Calculated properties

formula, space group, case, theory, remark, result, measured
ZnMn2SnO6, R3, "P substituting for O (3-fold site), 1 in 24", HSE06, -, calculated largest spacing between adjacent energy levels near the Fermi level 0.359 eV; calculated E_LUMO − E_HOMO 0.359 eV; total spin magnetic moment of the cell 31 Bohr magnetons; maximum spin magnetic moment on a single atom 4.494 Bohr magnetons, -
Cu2K4AsSb, Amm2, "substitutional Ge on the As site, 1 out of 4", HSE06, -, calculated largest spacing between adjacent energy levels near the Fermi level 0.318 eV; calculated E_LUMO − E_HOMO 0.300 eV; total spin magnetic moment of the cell 1 Bohr magnetons; maximum spin magnetic moment on a single atom 0.208 Bohr magnetons, -
Cd7SSe2Te4, Cm, -, PBEsol, -, calculated largest spacing between adjacent energy levels near the Fermi level 0.369 eV; calculated E_LUMO − E_HOMO 0.369 eV, -
HgTe, P3221, "Mo substituting for Hg, 1 in 12", HSE06, "doubtful: the moment doesn't fit the electron count, so bands are partly filled on this k-mesh", calculated largest spacing between adjacent energy levels near the Fermi level 0.669 eV; calculated E_LUMO − E_HOMO 0.000 eV; total spin magnetic moment of the cell 2.5 Bohr magnetons; maximum spin magnetic moment on a single atom 2.325 Bohr magnetons, "undoped HgTe (zincblende, F-43m): band gap 0.0 eV (298 K, zero-gap, direct)"
IrKCs2Br6, Fm-3m, "substitutional As on the Ir site, 1 out of 4", SCAN0, -, calculated largest spacing between adjacent energy levels near the Fermi level 4.117 eV; calculated E_LUMO − E_HOMO 4.117 eV, -
MgPt3O6, Cmmm, -, HSE06, -, calculated largest spacing between adjacent energy levels near the Fermi level 1.408 eV; calculated E_LUMO − E_HOMO 1.408 eV, -
SnFrBr3, Pm-3m, "neutral vacant Br site, 35-site supercell", HSE06, -, calculated largest spacing between adjacent energy levels near the Fermi level 1.165 eV; calculated E_LUMO − E_HOMO 0.000 eV, -
BiY3O3, P-1, "substitutional Se on the O site (site 3 of 3), 1 out of 12", HSE06, -, calculated largest spacing between adjacent energy levels near the Fermi level 0.713 eV; calculated E_LUMO − E_HOMO 0.713 eV, -
Cd3MgSSe3, Cm, -, r2SCAN, -, calculated largest spacing between adjacent energy levels near the Fermi level 1.582 eV; calculated E_LUMO − E_HOMO 1.582 eV, -
BiNO4, Aem2, "neutral vacant O site (site 1 of 3), 48-site supercell", rVV10, -, calculated largest spacing between adjacent energy levels near the Fermi level 1.518 eV; calculated E_LUMO − E_HOMO 1.518 eV, -
AlGaSb2, Pmm2, "neutral Al on the Sb site (site 1 of 6), 24-site supercell", r2SCAN+rVV10, -, calculated largest spacing between adjacent energy levels near the Fermi level 0.573 eV; calculated E_LUMO − E_HOMO 0.000 eV, -
Sr8BaAs6, R-3, -, HSE06, -, calculated largest spacing between adjacent energy levels near the Fermi level 1.089 eV; calculated E_LUMO − E_HOMO 1.089 eV, -
karrooite (MgTi2O5), Cmcm, -, PBE0, -, calculated largest spacing between adjacent energy levels near the Fermi level 5.235 eV; calculated E_LUMO − E_HOMO 5.235 eV, band gap 3.6 eV (298 K)
TiSn2O4, P42/mbc, "substitutional Cd on the Ti site, 1 out of 4", HSE06, "doubtful: the moment doesn't fit the electron count, so bands are partly filled on this k-mesh", calculated largest spacing between adjacent energy levels near the Fermi level 0.875 eV; calculated E_LUMO − E_HOMO 0.000 eV; total spin magnetic moment of the cell 1.499 Bohr magnetons; maximum spin magnetic moment on a single atom 0.170 Bohr magnetons, "undoped TiSn2O4 (P42/mbc): band gap 1.5 eV (powder, surface photovoltage spectroscopy)"
ferroelectric NbLiO3, R3c, "substitutional Ga on the Li site, 1 out of 8", HSE06, "doubtful: the moment doesn't fit the electron count, so bands are partly filled on this k-mesh", calculated largest spacing between adjacent energy levels near the Fermi level 4.319 eV; calculated E_LUMO − E_HOMO 0.000 eV; total spin magnetic moment of the cell 0.750 Bohr magnetons; maximum spin magnetic moment on a single atom 0.193 Bohr magnetons, undoped NbLiO3 (R3c): band gap 4.0 eV (approximate value)
rhombohedral AlLaO3, R-3c, "substitutional Sn on the Al site, 1 out of 8", r2SCAN+D3(BJ), -, calculated largest spacing between adjacent energy levels near the Fermi level 4.457 eV; calculated E_LUMO − E_HOMO 0.000 eV, "undoped AlLaO3 (R-3c): band gap 5.6 eV (single crystal, optical measurement)"
Cd2Cs2SPo2, C2/m, -, HSE06, -, calculated largest spacing between adjacent energy levels near the Fermi level 1.833 eV; calculated E_LUMO − E_HOMO 1.833 eV, -
ZnHgSTe, P-4m2, -, r2SCAN, -, calculated largest spacing between adjacent energy levels near the Fermi level 0.293 eV; calculated E_LUMO − E_HOMO 0.293 eV, -
In3GaP4, I212121, "Sn substituting for In (site 3 of 3), 1 in 12", HSE06, -, calculated largest spacing between adjacent energy levels near the Fermi level 1.277 eV; calculated E_LUMO − E_HOMO 0.000 eV, "In0.75Ga0.25P (P63mc): band gap 1.6 eV (nanostructure, 10 K, photoluminescence assigned to band-to-band emission)"
LiNaK2Te2, P-4m2, "neutral Li on the Na site, 48-site supercell", HSE06, -, calculated largest spacing between adjacent energy levels near the Fermi level 3.023 eV; calculated E_LUMO − E_HOMO 3.023 eV, -
Ge8SSe3Te4, Pm, -, rVV10, -, calculated largest spacing between adjacent energy levels near the Fermi level 0.730 eV; calculated E_LUMO − E_HOMO 0.730 eV, -
MgRbH2F, P4/mmm, "substitutional Sr on the Rb site, 1 out of 8", LAK, -, calculated largest spacing between adjacent energy levels near the Fermi level 3.420 eV; calculated E_LUMO − E_HOMO 0.000 eV, -
scheelite-type ScVO4, I41/a, "Zn substituting for Sc, 1 in 10", BEEF-vdW, -, calculated largest spacing between adjacent energy levels near the Fermi level 2.378 eV; calculated E_LUMO − E_HOMO 0.000 eV, "undoped ScVO4 (I41/amd): optical gap 3.49 eV (77 K, lowest band of the luminescence excitation spectrum)"
Al3Ga2In3As8, Cm, "substitutional B on the Al site (site 1 of 3), 1 out of 9", HSE06, -, calculated largest spacing between adjacent energy levels near the Fermi level 1.222 eV; calculated E_LUMO − E_HOMO 1.222 eV, -
AlIn3P3Sb, Cm, "substitutional Te on the Sb site, 1 out of 4", r2SCAN, -, calculated largest spacing between adjacent energy levels near the Fermi level 0.729 eV; calculated E_LUMO − E_HOMO 0.000 eV, -
rutile NiF2, -, "substitutional Cl on the F site, 1 out of 16", HSE06, -, calculated largest spacing between adjacent energy levels near the Fermi level 5.375 eV; calculated E_LUMO − E_HOMO 5.375 eV; total spin magnetic moment of the cell 0.000 Bohr magnetons; maximum spin magnetic moment on a single atom 1.808 Bohr magnetons, undoped NiF2 (P42/mnm): band gap 9.0 eV
CaBiO3, R3, -, HSE06, -, calculated largest spacing between adjacent energy levels near the Fermi level 3.195 eV; calculated E_LUMO − E_HOMO 3.195 eV, -
AlIn3P2As2, C2, "neutral Al on the As site, 32-site supercell", r2SCAN+D3(BJ)-ATM, "doubtful: the moment doesn't fit the electron count, so bands are partly filled on this k-mesh", calculated largest spacing between adjacent energy levels near the Fermi level 0.539 eV; calculated E_LUMO − E_HOMO 0.000 eV, -
SnPb5Te6, P-3m1, -, HSE06, -, calculated largest spacing between adjacent energy levels near the Fermi level 1.029 eV; calculated E_LUMO − E_HOMO 1.029 eV, -
Sn2HfBa3O9, P-3m1, -, r2SCAN+D3(BJ)-ATM, -, calculated largest spacing between adjacent energy levels near the Fermi level 3.446 eV; calculated E_LUMO − E_HOMO 3.446 eV, -
Ta2Se9, P-1, "neutral vacant Se site (site 4 of 9), 44-site supercell", vdW-DF2, "doubtful: the cell, or its vacuum, may be too small for this result", calculated largest spacing between adjacent energy levels near the Fermi level 0.441 eV; calculated E_LUMO − E_HOMO 0.441 eV, -
InSc5Y2N8, P4/mmm, "neutral vacant Sc site (site 1 of 2), 32-site supercell", r2SCAN, "doubtful: the moment doesn't fit the electron count, so bands are partly filled on this k-mesh", calculated largest spacing between adjacent energy levels near the Fermi level 0.697 eV; calculated E_LUMO − E_HOMO 0.000 eV, -